Compound & Symmetry & Case & measured & Theory & Remark & Average volume per atom [Å³ per atom] \\
\hline
SnSTe & P6_3mc & uniaxial [1-100] strain of +2% & - & LDA & doubtful: it relaxed to a cell whose proportions differ from the given one's by over 8% & 25.1 \\
AgCuZnSiSe4 & I-4 & ε_biax = -0.5% in the (100) plane & - & PBEsol & - & 22.0 \\
Mo-Rh-Pt compound Mo4Rh3Pt & Cmm2 & - & - & optPBE-vdW & - & 15.0 \\
ordered Sc0.5Al0.5N & Pmmm & - & - & r²SCAN & - & 9.9 \\
ZnHg3SeTe3 & R3m & - & - & HSE06 & - & 32.2 \\
Hf2TeSeS8 & P-1 & - & - & vdW-DF3-opt2 & - & 22.5 \\
Pt-In compound PtIn2 & Fm-3m & uniaxial [110] strain of +0.75% & unstrained PtIn2 (Fm-3m): volume = 21.37 Å³/atom (diffraction) & PBEsol & - & 21.6 \\
SrCaSF2 & I4mm & 1/1 SL & - & r2SCAN+D4 & - & 17.8 \\
yttrium indium gallium nitride Y2In3Ga3N8 & P3m1 & - & - & r²SCAN & - & 14.6 \\
LiKSO4 & I-4 & - & LiKSO4 (P63): volume = 14.12 Å³/atom (diffraction) & PBEsol & - & 15.8 \\
BaSrGa2Si2 & P4mm & - & - & PBEsol & - & 25.4 \\
Ca-Zn-In compound CaZn2In & P4/mmm & - & - & PBEsol & - & 20.8 \\
Fr2NbSeI5 & I4mm & - & - & PET-MAD-S 1.6 (machine-learned potential) & - & 42.6 \\
rubidium silver telluride RbAgTe & P-6m2 & - & - & r2SCANh & - & 34.7 \\
BaAg2Si2 & I4/mmm & - & - & optB88-vdW & - & 22.0 \\
hafnium antimonide HfSb2 & P4/nmm & - & HfSb2 (Pnnm): volume = 24.00 Å³/atom (diffraction) & r²SCAN & - & 24.2 \\
Ba-Mg-Ag-In compound BaMg2AgIn & I4mm & - & - & PBEsol & - & 27.4 \\
strontium platinum silicide SrPtSi3 & I4mm & - & - & r²SCAN & - & 18.5 \\
Mg2Ti4CN & P-3m1 & - & - & mBEEF & - & 14.9 \\
Li2ZnSnSTe3 & Cm & - & - & HISS & - & 28.0 \\
La4TeSe3Cl4 & Fmm2 & - & - & HSE06+D3(BJ) & doubtful: it relaxed to a cell whose proportions differ from the given one's by over 8% & 29.8 \\
Ba2SrH3O3Br3 & R3 & uniaxial [11-20] strain of +2% & - & optB88-vdW & - & 21.7 \\
CdAlAsSe & R3m & - & - & PET-OMat-S (machine-learned potential) & - & 26.2 \\
indium lead antimonide InPbSb & P6_3mc & - & - & PET-MAD-S 1.6 (machine-learned potential) & - & 31.8 \\